DFT results

Compound & Symmetry & experiment & Functional & Double refraction & Refr. index \\
\hline
ordered HgGe0.5Si0.5P2 & I-4 & - & r²SCANh, of the electrons alone, at long wavelengths & 0.054 & 3.440 \\
double perovskite Sr2YOsO6 & - & - & HSE06, on the structure from r²SCAN, of the electrons alone, at long wavelengths & 0.021 & 2.112 \\
Tl3TaSe4 & I-43m & - & HSEsol, of the electrons alone, at long wavelengths & 0.000 & 2.706 \\
BaTiOF4 & Pbcm & - & HSE06, of the electrons alone, at long wavelengths & 0.167 & 1.675 \\
Sc2Ti2O7 & C2/m & - & r²SCANh, of the electrons alone, at long wavelengths & 0.089 & 2.014 \\
Mg2HgS3 & Fdd2 & - & r²SCAN, of the electrons alone, at long wavelengths & 0.013 & 2.203 \\
Cu2ZnGeTeS3 & Cm & - & r²SCAN, of the electrons alone, at long wavelengths & 0.192 & 3.114 \\
MgMo2O7 & Pa-3 & - & r²SCAN+U, of the electrons alone, at long wavelengths & 0.000 & 1.656 \\
FeZrSbO6 & P312 & - & HSE06, on the structure from r²SCAN, of the electrons alone, at long wavelengths & 0.082 & 2.122 \\
kesterite Cu2ZnGeS4 & I-4 & refractive index 2.65 (at 886 nm, variable-angle spectroscopic ellipsometry) & HSE06, of the electrons alone, at long wavelengths & 0.004 & 2.545 \\
ZnTe & F-43m & refractive index 2.91 (cubic (-43m), at 700 nm) & r²SCAN, of the electrons alone, at long wavelengths & 0.000 & 2.797 \\
Gd2GaSbO7 & Imma & - & HSE06, on the structure from r²SCAN, of the electrons alone, at long wavelengths & 0.030 & 1.996 \\
La2Si3O9 & P63/m & - & r²SCAN0, of the electrons alone, at long wavelengths & 0.012 & 1.662 \\
Cu2HgSiS4 & Pmn21 & - & r²SCANh, of the electrons alone, at long wavelengths & 0.127 & 2.661 \\
Li2ThTe3 & C2/m & - & r²SCANh, of the electrons alone, at long wavelengths & 0.151 & 2.639 \\
tetragonal NbO(PO4) & - & - & r²SCAN, of the electrons alone, at long wavelengths & 0.029 & 1.953 \\
SbO(PO4) & C2/c & - & r²SCAN, of the electrons alone, at long wavelengths & 0.058 & 1.749 \\
Ag2ZnSiS4 & Pc & - & HSE06, of the electrons alone, at long wavelengths & 0.051 & 2.317 \\
Zn3MnFe8O16 & P-4m2 & - & HSE06, on the structure from r²SCAN+U, of the electrons alone, at long wavelengths & 0.012 & 2.213 \\
Dy2(SeO4)3 & Pbcn & - & HSE06, of the electrons alone, at long wavelengths & 0.014 & 1.558 \\
CaNbO4 & P-1 & - & HSE06, of the electrons alone, at long wavelengths & 0.201 & 1.870 \\
Pb2ZrTiO6 & P4mm & PbZr0.5Ti0.5O3 (alloy, P4mm): refractive index 2.54 (film, ellipsometry at 633 nm) & PBE0, of the electrons alone, at long wavelengths & 0.046 & 2.304 \\
Rb2TiO3 & Cmce & - & HSE06, of the electrons alone, at long wavelengths & 0.018 & 1.648 \\
Ga3SiCN3 & Pm & - & r²SCAN, of the electrons alone, at long wavelengths & 0.047 & 2.370 \\